Task: estimate the r²SCAN+rVV10 result for CsLiBe₂I₄Cl₂ [P1].
Answer: calculated energy band gap 4.59 eV

Q: What does r2SCAN give for YNiC₂ (yttrium nickel carbide) [Amm2]?
A: The calculated energy band gap is 0.00 eV.

Task: estimate the TASK result for Ga2MoO6 [P42/mnm].
Answer: calculated energy band gap 1.37 eV

Q: What does HSE06 give for Na₂CuVO₄ (sodium copper vanadium oxide) [Pmn2₁]?
A: The calculated energy band gap is 3.17 eV.

Task: estimate the r2SCAN result for Zn₃Ge₂ (zinc germanide) [R3̄c].
Answer: calculated energy band gap 0.00 eV

Q: What does r2SCAN give for Pr₄TmPb₃Ge (praseodymium thulium lead germanide) [Cmc2₁] (remark: 4f levels left out)?
A: The calculated energy band gap is 0.00 eV.

Q: What does an optimally tuned hybrid with spin-orbit coupling give for ScInSe₂ (scandium indium selenide) [R3̄m]?
A: The calculated energy band gap is 0.57 eV.

Task: estimate the HSE06 result for LiCu₄B₁₀C₁₀N₁₀I₅ [Pm].
Answer: calculated energy band gap 0.10 eV

Q: What does DD-RSH-CAM with spin-orbit coupling give for Cd2SiTe4 [I-4]?
A: The calculated energy band gap is 1.76 eV.

Task: estimate the r2SCAN result for the Ti-Pt-Sn compound TiPt₆Sn [Fm3̄m].
Answer: calculated energy band gap 0.00 eV

Q: What does HSE06 give for Mg4Cd2SeS5 [P3m1]?
A: The calculated energy band gap is 2.43 eV.

Task: estimate the HSE06 result for Ca₃Cu₂Zn₂P₄ (calcium copper zinc phosphide) [P3̄m1].
Answer: calculated energy band gap 0.65 eV

Q: What does HSE06 give for Li₂MgTiO₄ (lithium magnesium titanium oxide) [Pc]?
A: The calculated energy band gap is 6.79 eV.

Task: estimate the HSE06+D3 result for Sb2S3 [Pnma].
Answer: calculated energy band gap 1.69 eV
As measured, it has a band gap of 1.72 eV (stibnite).

Task: estimate the HSE06 result for RbAlO₂ (rubidium aluminum oxide) [Pbca].
Answer: calculated energy band gap 5.70 eV

Q: What does r²SCANh give for Ti₉SiO₂₀ [I4̄]?
A: The calculated energy band gap is 3.44 eV.

Task: estimate the r2SCAN result for ScRu₄B₄ (scandium ruthenium boride) [I4₁/acd].
Answer: calculated energy band gap 0.00 eV
Experimentally, it has a band gap of 0 eV (a metal, no gap).

Q: What does HSE06 give for SrSn₂Sb₂ (strontium tin antimonide) [R3̄m]?
A: The calculated energy band gap is 0.00 eV.

Q: What does an optimally tuned hybrid with spin-orbit coupling give for dolomite-type BaTi(BO₃)₂ [R3̄]?
A: The calculated energy band gap is 5.38 eV.

Task: estimate the HSE06 result for K₂PdH₆ (potassium palladium hydride) [Fm3̄m].
Answer: calculated energy band gap 4.36 eV

Task: estimate the HSE06 result for SrCd₂Sb₂ (strontium cadmium antimonide) [P3̄m1].
Answer: calculated energy band gap 0.64 eV

Task: estimate the r²SCAN+rVV10 result for the Mg-Ni-Sn compound MgNiSn [F4̄3m].
Answer: calculated energy band gap 0.00 eV

Task: estimate the HSE06 result for Ba₂Hf₂Ge₃O₁₂ [P2₁].
Answer: calculated energy band gap 5.87 eV

Q: What does HSE06 give for Ba3Dy2Ag2O5Te2 [Cmc21] (remark: 4f levels left out)?
A: The calculated energy band gap is 2.64 eV.

Q: What does r²SCAN+rVV10 give for Rb2GeCl6 [Fm-3m]?
A: The calculated energy band gap is 2.33 eV.

Task: estimate the an optimally tuned hybrid with spin-orbit coupling result for Pb3GeS4 [Pm].
Answer: calculated energy band gap 1.29 eV

Q: What does HSE06 give for SrCaS₂ (strontium calcium sulfide) [R3̄m]?
A: The calculated energy band gap is 3.41 eV.

Task: estimate the G0W0 with spin-orbit coupling result for SnSi₂O₆ [C2/c].
Answer: calculated energy band gap 6.70 eV

Task: estimate the r2SCAN result for ZrTaC2 [R-3m].
Answer: calculated energy band gap 0.00 eV

Task: estimate the r2SCAN result for Li2Ga3AlAs2Te4 [Cm].
Answer: calculated energy band gap 1.00 eV

Q: What does HSE06 give for MoBO3 [P-62c]?
A: The calculated energy band gap is 3.76 eV.

Task: estimate the HSE06 result for Cd₂GaAsS₂ [Pmn2₁].
Answer: calculated energy band gap 1.43 eV